Task: estimate the SevenNet-0 (machine-learned potential) result for MgO (space group F-43m).
Answer: θ$_D$ from elastic constants 590.5 K
Experiment gives MgO (periclase, Fm-3m) a Debye temperature of 942 K.

Q: What does DFT-PBE give for SnSiO4 (space group Cc)?
A: The θ$_D$ from elastic constants is 246.8 K.

Task: estimate the DFT-PBEsol result for Ga3P2As (space group P3m1).
Answer: θ$_D$ from elastic constants 394.9 K

Q: What does WC give for chalcopyrite MgSnAs$_2$?
A: The θ$_D$ from elastic constants is 240.3 K.

Task: estimate the DFT-PBEsol result for ordered Nb$_{0.5}$Ta$_{0.5}$Si (space group P4/mmm).
Answer: θ$_D$ from elastic constants 369.3 K

Q: What does SevenNet-0 (machine-learned potential) give for ordered Sn$_{1.5}$Si$_{1.5}$N$_4$ (space group C2)?
A: The θ$_D$ from elastic constants is 504.8 K.

Task: estimate the DFT-PBE result for Ga2 In1 O6 Sc1 (space group P-3m1).
Answer: θ$_D$ from elastic constants 542.4 K

Q: What does DFT-PBE give for ordered Ga$_{0.2}$Sc$_{0.8}$N (space group R-3m)?
A: The θ$_D$ from elastic constants is 742.8 K.

Task: estimate the DFT-PBE result for elemental silicon-XII (remark: doubtful).
Answer: θ$_D$ from elastic constants 623.4 K
In experiments on Si (Fd-3m), the Debye temperature is 645 K (compiled low-temperature limit).

Task: estimate the DFT-PBEsol result for ordered Sn$_{0.75}$Si$_{0.25}$O$_2$ (space group R-3).
Answer: θ$_D$ from elastic constants 626.7 K

Task: estimate the PET-OMat-S (machine-learned potential) result for ordered GaP$_{0.75}$As$_{0.25}$ (space group Cm).
Answer: θ$_D$ from elastic constants 387.8 K

Q: What does DFT-PBEsol give for Al1 Hf1 Zn2 (space group P4/mmm) (in the HfZn$_2$Ga lattice)?
A: The θ$_D$ from elastic constants is 389.6 K.